Lattice constant c, by material and method

YMn2Si2 (I4/mmm). Calculations give 10.23 Å with DFT (PBEsol). In the lab it is 10.446 Å (ThCr2Si2 type, powder, X-ray diffraction), 10.501 Å (80 K, neutron powder diffraction) and 10.417 Å (powder X-ray diffraction).

CaCu5-type ThNi5. Calculations give 3.935 Å with DFT (PBEsol). Experiment gives 3.99 Å (CaCu5 type, X-ray diffraction), 3.999 Å (diffraction) and 4.01 Å (CaCu5 type, X-ray diffraction).

U2PN2 (P-3m1). Calculations give 6.42 Å with DFT (PBEsol). In the lab it is 6.552 Å (hexagonal La2O3 type).

Zn2SiO4 (R-3). Calculations give 9.316 Å with PBE0, 9.28 Å with DFT (PBEsol), 9.403 Å with DFT (PBE), 9.288 Å with r2SCAN meta-GGA and 9.17 Å with DFT-LDA. In the lab it is 9.309 Å (willemite (phenacite type), 298 K, X-ray diffraction).